Computed values

Q: What does WC give for a neutral Sb-site vacancy (next to 4 Ga) in Ga₂InSb₃ [I4̄m2, No. 119] (cell size N_atoms = 30)?
A: The calculated gap between filled and empty levels is 0.000 eV.

Q: What does WC give for the dhcp La(0001) surface [P6₃/mmc, No. 194] (film thickness 15.2 Å) (remark: doubtful: it includes the strain energy of another functional's geometry)?
A: The surface energy is 0.8 J/m².

Task: estimate the LDA result for the fluorite-type F₂Pb(111) surface (film thickness 10.4 Å) (remark: doubtful: it includes the strain energy of another functional's geometry).
Answer: surface energy 0.4 J/m²

Q: What does PBEsol give for a substitutional Ni atom in Co [Fm3̄m, No. 225] (x_Ni = 6.25%)?
A: The lattice constant a is 3.461 Å, the mean distance from the doped site to its 12 nearest neighbours is 2.450 Å and the change in volume per atom is -0.159 %.

Task: estimate the PBE result for the (110) surface of C [Fd-3m] (12.6 Å film, hydrogen-capped).
Answer: distance between the film's outermost nuclei other than H 11.32 Å and shortest distance between two atoms other than H 1.524 Å

Experimentally, YS (Fm-3m) has a shear modulus of 48.88 GPa (single crystal, isotropic average of ultrasonic single-crystal elastic constants), a Young's modulus of 125.5 GPa (single crystal, isotropic average of ultrasonic single-crystal elastic constants), a C11 of 250 GPa, a C12 of 20 GPa and a C44 of 30 GPa.
Q: What does SevenNet-0 (machine-learned potential) give for rock-salt YS [Fm-3m]?
A: The shear modulus (Hill average) is 28.39 GPa, the Young's modulus (Hill average) is 77.27 GPa, the elastic constant C11 is 192.6 GPa, the elastic constant C12 is 42.68 GPa and the elastic constant C44 is 12.78 GPa.

Task: estimate the SevenNet-0+D3(BJ) (machine-learned potential) result for a neutral Sb-site vacancy (site 2 of 4) in I₄SSb₄Se₃ [Pm, No. 6] (pure-element reservoirs, 24-atom supercell).
Answer: formation energy 1.6 eV

Task: estimate the HSE03 result for α-O₄Sr₂V [I4/mmm, No. 139].
Answer: largest spin moment on one atom 0.811 μB

Q: What does PBE+D3(BJ) give for Ga₆In₆S₂Se₉Te [P31m, No. 157]?
A: The lattice constant a is 6.727 Å and the lattice constant c is 16.61 Å.

Q: What does PBE+D3(BJ) give for the Ag₂BiLi₄Pb(112̄0) surface [R3m, No. 160] (film thickness 7.1 Å) (remark: doubtful)?
A: The density of states within about 0.2 eV of the Fermi level is 0.390 states/eV per atom.

Task: estimate the PBE result for a film, in (101̄0) orientation, of GaSb (thickness ≈ 11 Å).
Answer: electron affinity 4.0 eV

Q: What does PBEsol give for the Al₂MnMo₃(110) surface [P4mm, No. 99] (film thickness 8.7 Å) (remark: doubtful)?
A: The density of states within about 0.2 eV of the Fermi level is 0.719 states/eV per atom.

When GeO4Zr (I41/a) is measured, the bulk modulus is 238 GPa.
Q: What does PBEsol give for GeO₄Zr [Cmmm, No. 65]?
A: The bulk modulus is 218 GPa.

Task: estimate the PET-OMAD-S+D3(BJ) (machine-learned potential) result for SeTeZn₂ [P4̄m2, No. 115].
Answer: energy of mixing from ZnSe and ZnTe in the F-43m structure 21.58 meV/atom

Task: estimate the PBEsol result for the B31 NiSi(100) surface (film thickness 10.2 Å).
Answer: mean distance to the nearest neighbour 2.264 Å, distance between the film's outermost nuclei 9.273 Å and shortest distance between two atoms 2.224 Å

Task: estimate the r²SCAN result for a neutral Cu-site vacancy in Cu₂O [Pn3̄m, No. 224] (cell size N_atoms = 24).
Answer: mean outward shift of the defect site's first shell of neighbours -0.113 Å and largest shift of a host atom 0.113 Å

As measured, bulk TaNO (P21/c) has a band gap of 2.25 eV (powder, optical).
Q: What does HSE06@PBE give for the (001) surface of β-TaNO [P21/c] (7.7 Å film)?
A: The calculated band gap is 3.2 eV.

Q: What does PBEsol give for the CoCuSi₂(010) surface [Pmc2₁, No. 26] (film thickness 11.3 Å)?
A: The surface energy is 1.9 J/m².

Q: What does SevenNet-l3i5 (machine-learned potential) give for S₅Se₃Sn₄ [Cm, No. 8]?
A: The formation energy is -0.4 eV per atom.

Q: What does PBE give for a film, in (100) orientation, of Fe₂Ni₃ (t_film ≈ 7 Å, surface ∥ parent {211}_cubic)?
A: The lattice constant a is 2.513 Å, the lattice constant b is 6.195 Å, the mean distance to the nearest neighbour is 2.434 Å and the height between the outermost atoms is 6.258 Å.

Q: What does PBE+D3(BJ) give for Bi₄S₃Se₂Te [P2/m, No. 10]?
A: The volume is 28 Å³ per atom.

Task: estimate the r²SCAN result for C₄N₄TaV₃Zr₄ [P3m1, No. 156] (remark: doubtful: it includes the strain energy of another functional's geometry).
Answer: formation energy -0.7 eV per atom

Q: What does HSE06@PBE give for a (010) film of Si2N2O (about 8 Å thick, with Sb for the outermost N)?
A: The electron affinity is 2.4 eV.

Q: What does PBEsol give for TiGeSi [Fdd2]?
A: The density of states within about 0.2 eV of the Fermi level is 0.364 states/eV per atom.